formula & space group & system & method & remark & result & experimental value \\
\hline
CaB2O4 & C2 & - & TASK & - & calculated band gap 7.3 eV & - \\
Cu5Pd2O8 & C2/m & - & r²SCAN & - & largest atomic moment 0.66 μB; magnetisation 0.06 T; size of the spin polarisation at Fermi level 94 %; lead of parallel spins over the best other order -20.2 meV per magnetic atom & - \\
scandium hafnium nitride ScHf3N5 & Cm & - & r²SCAN & - & volume 13 Å³/atom & - \\
NaCuV2O6 & Immm & - & r²SCAN & - & density 4.94 g/cm³; energy above competing phases 72 meV/atom; cohesive energy 5.27 eV/atom; states at Fermi level 0.16 per eV per atom & - \\
rubidium chromium vanadium chloride Rb2CrVCl6 & C2/m & - & r2SCAN+U+rVV10 & - & volume 25 Å³/atom & - \\
cesium cobalt oxide CsCoO2 & Cc & - & r²SCAN & - & net moment 0.0 μB/atom & - \\
Sc3Co2ZnIn3 intermetallic & P-6 & - & r²SCAN & the magnetic order is undecided & net moment 0.1 μB/atom & - \\
T′-phase CuLa2O4 & - & double counting: following, kelvin: 600 & PBEsol+DMFT at 600 K, paramagnetic & - & paramagnet's largest lasting local moment along one axis by DMFT 0.2 μB; largest instantaneous local moment along one axis by DMFT 0.73 μB & - \\
thallium tin iodide Tl6SnI10 & R3 & - & r2SCAN+rVV10 & - & net moment 0.0 μB/atom & - \\
manganese titanium bromide MnTiBr4 & P-3m1 & - & r2SCAN+U+rVV10 & - & volume 27 Å³/atom & - \\
sodium iron aluminum hydride NaFeAlH6 & F-43m & - & PBE & - & density 2.41 g/cm³; energy above competing phases 181 meV/atom; cohesive energy 2.50 eV/atom; states at Fermi level 0.21 per eV per atom & - \\
K2NiF4-type CoK2F4 & - & - & r2SCAN+rVV10 & - & largest atomic moment 2.57 μB; magnetisation 0.00 T & - \\
spinel Cr2HgO4 & - & - & HSE06 & - & largest atomic moment 2.50 μB; magnetisation 0.86 T; lead of parallel spins over the best other order 0.0 meV per magnetic atom & ordered moment = 1.74 μB (for Cr, assuming a single magnetic phase, at a low temperature, by neutron diffraction, on a polycrystal) \\
V2SiO4 & Fddd & - & r2SCAN+U & - & largest atomic moment 2.20 μB; magnetisation 0.00 T; lead of parallel spins over the best other order -106 meV per magnetic atom & - \\
silver iron fluoride AgFeF3 & Cmcm & - & r2SCAN+U & - & energy of formation -2.0 eV/atom & - \\
Pb5O2F6 & Cm & - & PBE & - & energy of formation -1.9 eV/atom & - \\